First-principles data

monoclinic Bi$_2$CTe (Cm, no. 8) was studied in SevenNet-l3i5 (machine-learned potential), where its lowest zone-centre optic mode frequency (negative when imaginary) equals 55.86 cm⁻¹. TiSnS4 (P3m1) was studied in PBE+D3(BJ), where its conduction-band effective mass equals 0.77 m_0. Within MACE-MPA-0 (machine-learned potential), Zr2PtZn (P4mm) is found to have a volume per atom of 19 Å^3/atom. hexagonal Ga$_2$TeSe (P$\bar{6}$m2, no. 187) was studied in PBE+D3(BJ), where its elastic constant C$_{44}$ equals 10.40 GPa. tetragonal Ga$_2$S$_2$Te (I4/mmm, no. 139) was studied in PET-MAD-S 1.6 (machine-learned potential) (remark: without LO-TO splitting), where its highest-frequency Γ mode without LO–TO splitting equals 248 cm⁻¹. tetragonal LiFeP (P4/nmm, no. 129) ([110] axis strained uniaxially by +4.5%) was studied in LDA (VWN), where its D(E) averaged from about 0.2 eV below to about 0.2 eV above E$_F$ equals 0.498 states/eV per atom. Measurements on LaCrGe3 (P63/mmc) find a volume of 19.20 Å³/atom (295 K, diffraction). Within PET-OMat-S (machine-learned potential), hexagonal LaCrGe$_3$ (P6$_3$/mmc, no. 194) is found to have a volume per atom of 19 Å^3/atom. monoclinic InGa$_3$Al$_2$As$_6$ (Cm, no. 8) was studied in DFT-PBEsol (remark: doubtful: it includes the strain energy of another functional's geometry), where its E$_{form}$ equals -0.3 eV atom⁻¹.